When tetragonal MoNTa (space group P4/nmm) is calculated with DFT-r2SCAN, the near-Fermi-level density of states (DOS, window half-width ≈ 0.4 eV) is 0.263 states/eV per atom.
When orthorhombic Al₃Fe₄Ni (space group Cmmm) is calculated with DFT-HSE06, the theoretical energy gap is 0.0 eV.
We ran LDA (VWN) on monoclinic AlMnTe₄ (space group P2/m) and found that its near-Fermi-level density of states (DOS, window half-width ≈ 0.2 eV) is 0.529 states/eV per atom, its spin polarization ratio near the Fermi energy is 12.65 % and its maximum local spin moment is 3.016 Bohr magnetons.
We ran TASK on the (112̄0) surface plane of trigonal AlCNNb (space group P3m1) (9.7 Å film) and found that its electron work function is 3.1 eV.
We ran DFT (LDA) on a Bi(As) center in orthorhombic AsCo₄Sb₃ (space group Pmm2) (1 in 4) and found that its near-Fermi-level density of states (DOS, window half-width ≈ 0.4 eV) is 0.750 states/eV per atom.
When the (010) surface plane of orthorhombic CaGa₅PdPt (space group Imm2) (11.0 Å film) is calculated with DFT-r2SCAN, the electron work function is 4.1 eV.
We ran DFT-r2SCAN on orthorhombic CuO₂Sr (space group Cmmm) and found that its Debye characteristic temperature from elastic data is 497.1 K.
When Sr substituting for Y in AlB2-type YB2 (space group P6/mmm) (1 in 8) is calculated with DFT-PBEsol, the substitutional energy is 3.1 eV.
When tetragonal PtTi (space group P4/mmm) is calculated with r2SCAN+SOC, the near-Fermi-level density of states (DOS, window half-width ≈ 0.2 eV) is 1.016 states/eV per atom and the mean carrier speed at the Fermi energy is 4.036 10⁵ m/s.
When the (0001) surface plane of rhombohedral MoTa₄ (space group R3̄m) (14.1 Å film) is calculated with PET-OMat-S (machine-learned potential), the surface formation energy is 3.0 J m-2.
When Ba2Sr2CuAgSb2 (space group P-4m2) is calculated with DFT-r2SCAN, the cell volume per atom is 33 A^3/atom.
We ran DFT-HSE06 on orthorhombic CoGeLaPbSi (space group Imm2) and found that its cell volume per atom is 20 A^3/atom.
When an Ag(Pd) center in monoclinic Fe₃NiPd₄ (space group C2/m) (1 in 16) is calculated with DFT-PBEsol, the lattice parameter along the a axis is 5.341 Å, the unit-cell parameter b is 5.343 Å, the lattice parameter c is 7.828 Å, the average distance from the dopant site to its 12 nearest neighbors is 2.675 Å and the relative change in mean atomic volume is 0.426 %.
When the (100) surface of Cs5F4Cl (space group C2/m) (12.5 Å film) is calculated with DFT (LDA), the theoretical energy gap is 3.7 eV.
We ran PET-OMat-S (machine-learned potential) on orthorhombic Br₃CdIn (space group Pnma) and found that its cell volume per atom is 33 A^3/atom.
We ran MACE-MPA-0 (machine-learned potential) on MgCu2SiS2TeSe (space group Cm) and found that its formation enthalpy is -0.5 eV per atom.
When the (010) surface plane of monoclinic As₃BGa₃N (space group Cm) (9.1 Å film) is calculated with DFT-PBEsol, the ionisation energy is 4.9 eV.
We ran HSEsol on the (100) surface plane of tetragonal Pd₃Sn (space group I4/mmm) (4.1 Å film) and found that its near-Fermi-level density of states (DOS, window half-width ≈ 0.2 eV) is 0.335 states/eV per atom.
We ran PBEsol+DMFT on the (112̄0) surface plane of hexagonal FeSbV (space group P6₃/mmc) (8.7 Å film) and found that its largest screened d-shell local moment in the paramagnetic phase is 1.383 Bohr magnetons, its largest instantaneous d-shell moment m_inst is 2.142 Bohr magnetons and its m*/m_band is 2.171.
We ran DFT-PBEsol on monoclinic C₆Nb₅Ti (space group C2/m) and found that its bulk modulus B0 is 312 GPa.
We ran DFT-r2SCAN on the (111) surface of VMo (space group Fd-3m) (10.5 Å film) and found that its mean nearest-neighbor separation is 2.540 Å, its film thickness (nucleus to nucleus) is 9.226 Å and its shortest interatomic distance d_min is 2.414 Å.
We ran DFT-r2SCAN on SrMg6Ga2 (space group P4/mmm) and found that its near-Fermi-level density of states (DOS, window half-width ≈ 0.4 eV) is 0.369 states/eV per atom.
When trigonal Bi₂CsLiNa₄ (space group P3m1) is calculated with PET-MAD-S 1.6+D3(BJ) (machine-learned potential), the single-crystal elastic constant C44 is 5.91 GPa, the highest Gamma-point phonon wavenumber of the calculated cell is 222.9 cm⁻¹, the mixing enthalpy with respect to P3m1 CsNa₅Bi₂ and P3m1 CsLi₅Bi₂ is 26.02 meV per atom, the ν (Hill average) is 0.250, the vL (polycrystal) is 2.568 km/s and the aggregate shear-wave velocity VS is 1.483 km/s.
When the (100) surface plane of orthorhombic In₂MnO₈Te (space group Cmmm) (9.9 Å film) is calculated with LDA+U (remark: doubtful: it includes the strain energy of another functional's geometry), the surface formation energy is 1.8 J m-2.
We ran HSEsol on a Bi(S) center (3-fold site) in a sheet of S₃Sc₂ (1 in 21) (remark: doubtful) and found that its ionisation energy is 5.8 eV.
When a Ti(Ni) (q = 0) center (site 1 of 4) in monoclinic MoNi₄Si₄Ti₃ (space group Pm) (24-atom cell) is calculated with SCAN, the near-Fermi-level density of states (DOS, window half-width ≈ 0.4 eV) is 0.614 states/eV per atom.
When an Au(V) center in scheelite-type LuO₄V (space group I4₁/a) (1 in 4) is calculated with DFT-HSE06, the theoretical largest energy gap near the Fermi level is 2.648 eV and the theoretical energy gap between occupied and unoccupied states is 2.648 eV. Experimentally, undoped LuO4V (I41/amd) has a band gap of 3.76 eV (optical absorption).
When double perovskite CeIrO₆Sr₂ is calculated with DFT-PBEsol, the cell volume per atom is 14 A^3/atom. In experiments on CeIrO6Sr2 (P21/c), the volume is 14.07 Å³/atom (diffraction).
When the (110) surface plane of tetragonal CoMo₄Ta₅ (space group P4/mmm) (9.0 Å film) is calculated with DFT-HSE06, the electron work function is 4.8 eV.
We ran DFT-HSE06 on the (0001) surface plane of trigonal AlFe₂ (space group P3̄m1) (10.2 Å film) (remark: doubtful: it includes the strain energy of another functional's geometry) and found that its surface formation energy is 2.6 J m-2.
When a Hᵢ (q = 0) center in trigonal AtCoO₆Sr (space group P312) (27-atom cell) is calculated with r2SCAN+rVV10, the net spin magnetisation per cell is 1 Bohr magnetons and the maximum local spin moment is 0.704 Bohr magnetons.
When TiV5W6 (space group Immm) is calculated with DFT-PBEsol (remark: without LO-TO splitting), the highest-frequency Γ mode without LO–TO splitting is 311 cm⁻¹.